{"compound": "MnCo2Pt3Ni2", "space_group": "P4mm", "method": "WC", "remark": "doubtful: it includes the strain energy of another functional's geometry", "heat of formation [eV/atom]": -0.03}
{"compound": "ordered HfS0.5Se1.5", "space_group": "P3m1, no. 156", "system": "uniaxial strain ∥ [11-20]: +2.4%", "method": "PBE+D3(BJ)", "mean ε_trans [%]": -0.444}
{"compound": "Mg3ZnO4", "space_group": "P-43m", "method": "GGA-PBE", "cell volume per atom [Å³ per atom]": 12.2}
{"compound": "Ge2O8SiSn", "space_group": "P2, no. 3", "method": "SevenNet-l3i5 (machine-learned potential)", "bulk elastic modulus [GPa]": 211}
{"compound": "ordered Ga0.5Al0.5P", "space_group": "R3m, no. 160", "method": "GGA-PBE", "lowest optical-branch frequency at the BZ center (negative for an imaginary mode) [1/cm]": 82.14}
{"compound": "AgCu3O2 (silver copper oxide)", "space_group": "Cmce, no. 64", "method": "GGA-PBEsol", "calculated E_gap [eV]": 0.45}
{"compound": "ordered Ga0.75Al0.25P", "space_group": "P3m1, no. 156", "method": "HSE06@PBE", "calculated direct gap E_g,dir [eV]": 2.255}
{"compound": "inverse Heusler CoSiTi2", "system": "-2% (001) biaxial strain", "method": "GGA-PBE", "mass density [g cm⁻³]": 5.660, "mean nearest-neighbour (NN) spacing [Å]": 2.593, "minimum first-shell distance around Co [Å]": 2.593, "largest Co–ligand distance in the first coordination shell [Å]": 2.593, "strain along the (001) plane normal [%]": 2.301}
{"compound": "Hf2ZrN2 (hafnium zirconium nitride)", "space_group": "R3m, no. 160", "method": "SevenNet-0 (machine-learned potential)", "heat of formation [eV/atom]": -1.48}
{"compound": "TiMoN2 (titanium molybdenum nitride)", "space_group": "P-6, no. 174", "system": "+0.8% (0001) biaxial strain", "method": "r²SCAN", "lattice constant a [Å]": 5.118, "unit-cell parameter c [Å]": 5.641, "mass density [g cm⁻³]": 6.689, "mean nearest-neighbour (NN) spacing [Å]": 2.017, "minimum first-shell distance around Ti [Å]": 1.962, "largest Ti–ligand distance in the first coordination shell [Å]": 2.134}
{"compound": "ε-GaTe", "experiment": "GaTe (P63/mmc): smallest direct gap = 1.45 eV (film, optical transmission)", "method": "GW (G0W0 from PBEsol)", "calculated direct gap E_g,dir [eV]": 1.134}
{"compound": "LuLaFe4 intermetallic", "space_group": "F-43m, no. 216", "method": "PET-OMat-S (machine-learned potential)", "longitudinal wave velocity of the polycrystalline aggregate [km s⁻¹]": 3.666, "v_t (polycrystal) [km s⁻¹]": 1.952, "Debye temperature (elastic) [K]": 255.4}
{"compound": "ordered Mg0.125Zn0.875O", "space_group": "R3m, no. 160", "system": "-1.5% (10-10) biaxial strain", "method": "PET-OMAD-S (machine-learned potential)", "strain energy [meV/atom]": 2.954, "mean in-plane stress (negative in compression) [GPa]": -2.656}
{"compound": "LaYIn2O6 (lanthanum yttrium indium oxide)", "space_group": "P3m1, no. 156", "system": "at 9 GPa", "method": "r²SCAN", "effective mass of electrons [m₀]": 0.36}
{"compound": "LaRu2Zn intermetallic", "space_group": "P63/mmc, no. 194", "method": "GGA-PBEsol", "mass density [g cm⁻³]": 9.587, "mean nearest-neighbour (NN) spacing [Å]": 2.712, "lattice constant a [Å]": 5.343, "unit-cell parameter c [Å]": 17.09, "mean Ru-site bond distance (CN = 7) [Å]": 2.651}
{"compound": "O4SiZr", "space_group": "P21, no. 4", "method": "GGA-PBE", "calculated direct gap E_g,dir [eV]": 4.788}